Calculated properties

trigonal ordered HfS₁.₅Se₀.₅ (P3m1) (at 2 GPa) was studied in HSEsol, where its computed direct band gap equals 2.089 eV.
orthorhombic K₂SbNbO₆ (Pmm2) (under biaxial strain of -3% in the (100) plane, other dimensions fixed) was studied in PBE0@PBE, where its computed direct band gap equals 4.526 eV.
Within DFT-HSE06, TiGeO4 (P-421m) (on the lattice of SnGeO4) is found to have a computed direct band gap of 2.931 eV.
Within DFT-HSE06, orthorhombic AlInScN₃ (Imm2) is found to have a computed direct band gap of 3.356 eV.
Within GW (G0W0@PBE), cinnabar-type mercury telluride (ε_biax = +0.75% in the (0001) plane) is found to have a computed direct band gap of 0.881 eV. Measurements on unstrained HgTe (zincblende, F-43m) find a band gap of 0.0 eV (298 K, zero-gap, direct).
Within PBE+D3(BJ), rhombohedral magnesium iodide (R3̄m) (ε_biax = -1.6% in the (0001) plane) is found to have a computed direct band gap of 3.691 eV.
Within DFT-PBE, orthorhombic TiSnBa₂O₆ (Pmm2) is found to have a computed direct band gap of 2.284 eV.
cubic perovskite lead hafnate was studied in DFT-HSE06, where its computed direct band gap equals 3.533 eV. Experimentally, PbHfO3 (perovskite, Pbam) has a band gap of 3.4 eV (optical measurement).
Within DFT-r2SCAN, ilmenite-type zinc metastannate is found to have a computed direct band gap of 2.166 eV. As measured, it has a band gap of 3.7 eV (powder, optical absorption).
SnSi2Ge3 (P3m1) (-2.4% biaxial strain in the (11-20) plane) was studied in DFT-HSE06 (remark: doubtful: the k-points may have missed a band edge, or a crossing of bands), where its computed direct band gap equals 0.323 eV.
hexagonal zinc selenide (P6₃mc) was studied in HSE06@PBE, where its computed direct band gap equals 2.381 eV. In the lab, ZnSe (F-43m) shows a band gap of 2.7 eV (p-type).
orthorhombic GeTiO₃ (Amm2) was studied in PBEsol+U, where its computed direct band gap equals 2.599 eV.
monoclinic antimony(V) oxide (P2₁/c) (ε_biax = -0.8% in the (100) plane) was studied in DFT-PBEsol (remark: doubtful: this method may have relaxed the cell to another structure than the given one), where its computed direct band gap equals 0.472 eV.
Within PBEsol+U, rhombohedral VNa₂NO₆ (R32) is found to have a computed direct band gap of 2.200 eV.
cubic silicon nitride (I4̄3d) (with the lattice vectors of Ge₃N₄) was studied in HSE06@PBE, where its computed direct band gap equals 3.999 eV. Experiment gives unstrained Si3N4 (γ, spinel, Fd-3m) a band gap of 5.05 eV.
An ultrathin sheet of MoW₂S₆ (in-plane εxx = εyy = +1%) was studied in DFT-PBE, where its computed direct band gap equals 1.640 eV.
Within HSE06@PBE, CsRbPtI6 (F-43m) (-2.4% biaxial strain in the (111) plane, other dimensions held) is found to have a computed direct band gap of 1.086 eV.
Within HSE06@PBE, monoclinic ZrGeSi₄N₈ (Pm) is found to have a computed direct band gap of 3.994 eV.
orthorhombic germanium diselenide (Fdd2) (ε_biax = +2.25% in the (001) plane) was studied in DFT-HSE06, where its computed direct band gap equals 2.547 eV. Experimentally, unstrained GeSe2 (P21/c) has a band gap of 2.5 eV (crystalline).
monoclinic ordered LiCl₀.₇₅Br₀.₂₅ (C2/m) was studied in HSE06@PBE, where its computed direct band gap equals 6.842 eV.
Within PBE0@PBE, tetragonal ZnMg₂O₃ (I4/mmm) (under uniaxial strain of -1.6% in the [100] direction) is found to have a computed direct band gap of 5.781 eV.
rhombohedral RbO₃I (R3m) was studied in HSE06@PBE, where its computed direct band gap equals 3.850 eV. Experiment gives RbO3I (R3m) a band gap of 4.0 eV (powder).
Within HSE06@PBE, orthorhombic AlBN₂ (Amm2) is found to have a computed direct band gap of 4.423 eV.
Within PBE0@PBE, orthorhombic InBa₂SbSe₅ (Cmc2₁) is found to have a computed direct band gap of 2.619 eV.